rhombohedral BaZn (No. 166) by DFT (LDA) => average DOS within approximately ±0.4 eV of the Fermi level 1.045 states/eV per atom
NbAgCu4 (F-43m) by DFT-r2SCAN => E_form 0.10 eV per atom
tetragonal PbO₂ (No. 141), -3% biaxial strain in the (100) plane by DFT (LDA) => volume 14.5 Å3/atom [measured: unstrained PbO2 (P42/mnm): volume 13.88 Å³/atom (diffraction)]
trigonal CoNi₃Mn₂ (No. 156) by DFT-r2SCAN (remark: without LO-TO splitting) => ω_max(Γ) 289 1/cm
monoclinic La₃Bi₆SbAs₂ (No. 12), -1% biaxial strain in the (010) plane by DFT-PBEsol (remark: without LO-TO splitting) => ω_max(Γ) 134 1/cm
tetragonal RuSn₂ (No. 140), -0.8% biaxial strain in the (100) plane by r²SCAN-L => average DOS within approximately ±0.2 eV of the Fermi level 0.639 states/eV per atom
hexagonal HfZrPtN (No. 187) by DFT-PBEsol => softest optical mode frequency at q = 0 (negative if unstable) 52.39 1/cm
layered LiRhO₂ by DFT-PBEsol => softest optical mode frequency at q = 0 (negative if unstable) 149.0 1/cm
rhombohedral Cd₄SnTe₅ (No. 160) by AM05 => E_form -0.27 eV per atom
hexagonal Ca₃BAsO₃ (No. 194) by DFT-HSE06 => calculated lowest direct bandgap 3.059 eV
HfRh2Cu (P4/mmm) by DFT (LDA) => C13 198.8 GPa, C33 317.7 GPa, C44 126.1 GPa, Poisson's ratio from the Hill-averaged bulk and shear moduli 0.313, v_L (polycrystal) 5.234 km s⁻¹, v_t (polycrystal) 2.729 km s⁻¹
Rb3SbTe3 (R3m), on the lattice of Cs3SbTe3 by GW (G₀W₀@r²SCAN) => calculated lowest direct bandgap 2.395 eV
cubic Zr₂MoPd (No. 225) by DFT-PBEsol => electron-phonon resistivity at 300 K 11.5 uOhm cm
trigonal CaMn₂O₈ (No. 164) by r²SCAN+D3(BJ) => electron effective mass 1.79 m₀
Mn3Pb (P63/mmc) by DFT-PBEsol => E_form 0.42 eV per atom
delafossite AgAlO2 (R-3m), +1.5% biaxial strain in the (10-10) plane by DFT-HSE06 => calculated band gap 2.64 eV [measured: unstrained AgAlO2 (3-layer polytype, R-3m): band gap 3.2 eV (powder, diffuse reflectance)]
MgNiCuZn (F-43m), at 2.5 GPa by DFT-HSE06 => volume 13.1 Å3/atom
orthorhombic Al₂PSb (No. 26), +2.4% uniaxial strain along [001], other dimensions held by DFT-r2SCAN => average nearest-neighbor distance ⟨d_NN⟩ 2.468 Å, minimum first-shell coordination distance d_min of P 2.397 Å, distance from phosphorus to the furthest atom in its first coordination sphere 2.437 Å
beta-Sn (I41/amd), -3.6% uniaxial strain along [100] by DFT-r2SCAN => cell length c 3.220 Å, crystal density 7.201 g/cm³, average nearest-neighbor distance ⟨d_NN⟩ 3.039 Å, minimum first-shell coordination distance d_min of Sn 3.039 Å, distance from tin to the furthest atom in its first coordination sphere 3.220 Å, mean lateral strain ε_lat 1.504 % [measured: unstrained Sn (I41/amd): density 7304 kg/m³ (293 K); unstrained Sn (βSn, I41/amd): a = 5.831, c = 3.182 Å (in Ni-P-Sn multiphase sample, may dissolve Ni, XRD)]
orthorhombic Sc₃ZrN₄ (No. 65) by DFT-HSE06 => E_form -2.07 eV per atom
rock salt LaO (No. 225) by DFT-HSE06 => average DOS within approximately ±0.2 eV of the Fermi level 0.405 states/eV per atom, average Fermi velocity 8.894 10⁵ m/s
cubic MnAl (No. 221), -1% biaxial strain in the (111) plane by DFT-HSE06 => softest optical mode frequency at q = 0 (negative if unstable) 278.7 1/cm
rhombohedral Li₂TlAsI₆ (No. 148), -1% uniaxial strain along [0001] by DFT-r2SCAN => mean lateral strain ε_lat 0.177 %
monoclinic ZnSeF (No. 5), +2.4% biaxial strain in the (001) plane by HLE17 => calculated lowest direct bandgap 2.358 eV